Computed values

## tetragonal NbCuGeSi in P4/nmm
r2SCAN results
volume per atom: 14.6 Å3/atom

## cubic LiZrIrGe in F-43m
r2SCAN results
volume per atom: 15.3 Å3/atom

## Ba6PdP2N in P21/c
r2SCAN+rVV10 results
volume per atom: 33.4 Å3/atom

## monoclinic Tl3Cu2HgF9 in C2
r2SCAN+U results
volume per atom: 15.4 Å3/atom

## Rb3LiCe2Se6 in C2/m
r2SCAN+rVV10 results
volume per atom: 30.7 Å3/atom

## orthorhombic ZrPtGa2 in Cmcm
r2SCAN results
volume per atom: 16.8 Å3/atom

## hexagonal Mg2Ni3Rh in P63/mmc
r2SCAN results
volume per atom: 13.5 Å3/atom

## RbZnPO4 in P21
r2SCAN results
volume per atom: 15.3 Å3/atom

## tetragonal CeHO in P4/nmm
r2SCAN results
volume per atom: 14.7 Å3/atom

## tetragonal Sc2ZrGa9 in P4/mmm
r2SCAN results
volume per atom: 16.9 Å3/atom

## orthorhombic FeAlO3 in Pnma
r2SCAN+U results
volume per atom: 8.9 Å3/atom
observed: FeAlO3 (Pna21): volume = 9.85 Å³/atom (298 K, diffraction)

## cubic Ni4CuIn in F-43m
r2SCAN results
volume per atom: 12.4 Å3/atom

## orthorhombic GaGeBr in Cmcm
r2SCAN+rVV10 results
volume per atom: 26.5 Å3/atom

## Cs2In3Br8 in C2/m
r2SCAN+rVV10 results
volume per atom: 35.4 Å3/atom

## cubic YPd4In in F-43m
r2SCAN results
volume per atom: 17.9 Å3/atom

## monoclinic Zr2Te3 in C2/c
r2SCAN+rVV10 results
volume per atom: 28.1 Å3/atom

## cubic CrZn6 in Fm-3m
r2SCAN results
volume per atom: 15.3 Å3/atom

## RuRh2Ga4 in I4/mmm
r2SCAN results
volume per atom: 14.9 Å3/atom

## Rb3MgCl5 in I4/mcm
r2SCAN+rVV10 results
volume per atom: 29.9 Å3/atom

## monoclinic TlRh(SO4)2 in C2/m
r2SCAN results
volume per atom: 14.1 Å3/atom

## monoclinic Sr4O(SeO3)Se2 in Pm
r2SCAN results
volume per atom: 22.1 Å3/atom

## Ca4PdPt2 in R-3m
r2SCAN results
volume per atom: 23.9 Å3/atom

## orthorhombic Ti2VB4 in Immm
r2SCAN results
volume per atom: 9.3 Å3/atom

## tetragonal CrNi2Pt in P4/mmm
r2SCAN results
volume per atom: 12.4 Å3/atom